Benchmark for C5H6N4 (P-1)

Volume: lab: 9.72 Å³/atom (295 K, diffraction) | calculated: r²SCAN+rVV10 8.94 Å³/atom